Computed values

monoclinic LuInO<sub>3</sub> (C2/m, #12) | DFT (PBE) | volume 13.9 Å³ per atom
ω-Zr | PET-MAD-S 1.6 (machine-learned potential) | volume 23.2 Å³ per atom [experimental value: Zr (Im-3m): volume = 23.72 Å³/atom (diffraction)]
monoclinic Fe<sub>2</sub>CoNiB<sub>2</sub> (Cm, #8) | PET-OMat-S (machine-learned potential) | volume 8.9 Å³ per atom
monoclinic ordered Mg<sub>0.5</sub>Zn<sub>0.5</sub>Cl<sub>2</sub> (C2/m, #12) | SevenNet-0+D3(BJ) (machine-learned potential) | volume 21.9 Å³ per atom
cubic ordered PbSe<sub>0.75</sub>S<sub>0.25</sub> (Pm-3m, #221) | DFT (PBE) | volume 29.4 Å³ per atom
trigonal AlIn<sub>2</sub>Ga<sub>3</sub>As<sub>6</sub> (P31m, #157) | DFT (PBEsol) | volume 24.4 Å³ per atom
H2Zn4AsPO10 (P1) | DFT-LDA | volume 10.7 Å³ per atom
monoclinic MgSnSSe (Cm, #8) | PET-OMat-S (machine-learned potential) | volume 23.1 Å³ per atom
rhombohedral GaInAsSb (R3m, #160) | DFT (PBE) | volume 30.1 Å³ per atom
KCo2In9 (P6/mmm) | DFT-LDA | volume 22.3 Å³ per atom [experimental value: volume = 23.63 Å³/atom (293 K, diffraction)]
rhombohedral Cd<sub>3</sub>ZnTeSe<sub>3</sub> (R3m, #160) | Stillinger-Weber (force field) | volume 27.9 Å³ per atom
hcp In | DFT (PBEsol) | volume 25.6 Å³ per atom [experimental value: In (I4/mmm): volume = 26.02 Å³/atom (diffraction)]
Nb6O3Si2C (C2) | DFT (PBEsol) | volume 12.7 Å³ per atom
PtSeTe (P3m1) | PET-OMAD-S (machine-learned potential) | volume 22.0 Å³ per atom
L10 NiPt (P4/mmm, #123) | EAM (force field) | volume 12.6 Å³ per atom
tetragonal Ca<sub>2</sub>ZnN<sub>2</sub> (I4/mmm, #139) | DFT (PBEsol) | volume 15.7 Å³ per atom [experimental value: volume = 16.26 Å³/atom (diffraction)]